Calculated properties

With BEEF-vdW, we obtain for pyrite FeS2 (Pa-3, no. 205) an E_form of -0.4 eV per atom. Measurements on FeS2 (Pa-3) find a formation enthalpy of -177.9 kJ/mol (298 K).

With PBE0, we obtain for monoclinic Ba(IO3)2·H2O (C2/c, no. 15) an E_form of -1.0 eV per atom. In experiments on it, the formation enthalpy is -1337 kJ/mol for Ba(IO3)2(H2O) (monoclinic, 298 K).

Calculations on tetragonal spinel NbZnLiO4 (P4322, no. 95) with DFT-PBE yield an E_form of -2.2 eV per atom.

Calculations on weissbergite (TlSbS2) (P-1) (on the r2SCAN+rVV10 structure) with B3LYP (remark: it relaxed far from the starting structure) yield a theoretical minimum direct band gap of 2.36 eV. Measurements on it find a smallest direct gap of 1.69 eV (300 K, reflectivity).

Calculations on benitoite (TiBaSi3O9) with vdW-DF3-opt2 yield an E_form of -3.1 eV per atom.

Calculations on bismuthinite (Bi2S3) (Pnma, no. 62) (on the r2SCAN+rVV10 structure) with r2SCAN+rVV10 with independent particles and G0W0's gap (remark: at long wavelengths) yield a refractive index of 3.42 and a birefringence Δn of 0.284.

With QSGW, we obtain for orthorhombic HfSrO3 (Pnma, no. 62) (on the r2SCAN structure) a theoretical band gap E_g of 7.9 eV. In experiments on HfSrO3 (Pnma), the band gap is 6.1 eV (film, spectroscopic ellipsometry).

With optB88-vdW, we obtain for CsTbCdSe3 (Cmcm) a volume of 32 Å3/atom. In the lab, it shows a volume of 31.23 Å³/atom (153 K, diffraction).

Calculations on B3 BeSe with BLYP yield an E_form of -0.9 eV per atom.

With vdW-DF3-opt2, we obtain for CsCl-type LaAg (Pm-3m) a volume of 27 Å3/atom. Measurements on it find a volume of 26.58 Å³/atom (diffraction).

With optB86b-vdW, we obtain for monoclinic Ca5B3O9F (Cm, no. 8) a length of lattice vector a of 8.124 Å, a b-axis lattice constant of 16.063 Å, a unit-cell parameter c of 3.524 Å and a beta of 100.64 °. Experimentally, it has a = 8.129, b = 16.051, c = 3.539 Å (diffraction structure determination, on the paper's own axes).

Calculations on orthorhombic GaGd4SbS9 (Aea2, no. 41) with rVV10 (remark: in its own antiferromagnetic order) yield a net magnetization of 0.0 μ_B/atom.

With r2SCANh, we obtain for rhombohedral SnP2S6 (R3, no. 146) a length of lattice vector a of 6.052 Å and a unit-cell parameter c of 20.311 Å. Experimentally, it has a = 5.999, c = 19.424 Å (layered rhombohedral R3, hexagonal setting).

Calculations on MgB4 (Pnma) with DFT-r2SCAN yield an E_form of -0.2 eV per atom. Experiment gives it a formation enthalpy of -25.1 kcal/mol (298 K, high-temperature equilibrium).

Calculations on monoclinic Ga4BaSe7 (Pc, no. 7) with DFT-r2SCAN yield a theoretical band gap E_g of 2.1 eV. Experiment gives it a band gap of 2.64 eV.

With SCAN, we obtain for cubic NaClO3 a shear modulus (isotropic average) of 17.4 GPa, an isotropic Young's modulus of 44.3 GPa, an isotropic Poisson ratio ν of 0.275, a c11 of 64.2 GPa, a c12 of 17.0 GPa and a c13 of 17.0 GPa. Experimentally, it has a shear modulus of 13.8 GPa (cubic, 298 K, Hill average of single-crystal constants, ultrasonic pulse), a Poisson's ratio of 0.271 (cubic, 298 K, Hill average of single-crystal constants, ultrasonic pulse), a C11 of 49.9 GPa (single crystal, 293 K, ultrasonic) and a C12 of 21.6 GPa (77 K, ultrasonic pulse superposition).

Calculations on orthorhombic NiBaF4 (Cmc21, no. 36) with DFT-PBE yield a length of lattice vector a of 4.194 Å, a b-axis lattice constant of 14.801 Å and a unit-cell parameter c of 5.867 Å. In experiments on it, a = 4.159, b = 14.492, c = 5.808 Å (296 K, diffraction, on the paper's own axes).

Calculations on B2 AlCo with HSEsol yield a volume of 11 Å3/atom.

With G₀W₀@r2SCAN, we obtain for orthorhombic W2BiErO9 (Pnma, no. 62) (on the r2SCAN structure) (remark: 4f levels left out) a theoretical minimum direct band gap of 4.90 eV.

Calculations on orthorhombic CrOCl (Pmmn, no. 59) with HSE06+D3 yield a K_0 of 50 GPa. Experimentally, CrOCl (Pmmn) has a bulk modulus of 29 GPa (orthorhombic FeOCl-type layered ambient phase, single crystal, single-crystal x-ray diffraction in diamond anvil cell).

With r2SCAN0, we obtain for cubic GaCoFe2 (F-43m, no. 216) an E_form of -0.1 eV per atom.

With DD-r2SCANH with spin-orbit coupling, we obtain for monoclinic Pb3BiP3O12 (Cc, no. 9) (on the r2SCAN structure) a theoretical band gap E_g of 5.4 eV.

With DFT-PBEsol, we obtain for cubic V3Si a net magnetization of 0.0 μ_B/atom.

With r2SCAN+rVV10, we obtain for orthorhombic CuLa3O2S3 (Pnma, no. 62) an E_form of -2.7 eV per atom.

With MS2, Reuss's bound, as under hydrostatic pressure, we obtain for hcp Cd a K_0 of 52 GPa. Measurements on it find a bulk modulus of 46.7 GPa (300 K).

With B3LYP, we obtain for zircon-type CrYO4 a theoretical band gap E_g of 2.4 eV.

Calculations on cubic perovskite MnTlCl3 with DFT (LDA) yield a K_0 of 48 GPa.

Calculations on hexagonal InN with MS2 yield a c33 of 216 GPa, a c44 of 46.3 GPa and a c66 of 52.2 GPa. Experimentally, InN (P63mc) has a C33 of 265 GPa (film, grazing-incidence inelastic x-ray scattering), a C44 of 55 GPa (film, grazing-incidence inelastic x-ray scattering) and a C66 of 58 GPa (film, grazing-incidence inelastic x-ray scattering).

Calculations on orthorhombic CrAs with BEEF-vdW yield a K_0 of 70 GPa.

With LC-ωPBE, we obtain for chalcopyrite MnGeAs2 (on the r2SCAN structure) a theoretical minimum direct band gap of 6.24 eV.

With DFT-PBEsol, we obtain for monoclinic W3Eu2O12 (C2/c, no. 15) a volume of 14 Å3/atom. In experiments on it, the volume is 13.89 Å³/atom (diffraction).

Calculations on tetragonal Mn2Sb (P4/nmm, no. 129) with optB86b-vdW yield an E_form of 0.0 eV per atom. Measurements on it find a formation enthalpy of -7.8 kcal/mol (298 K).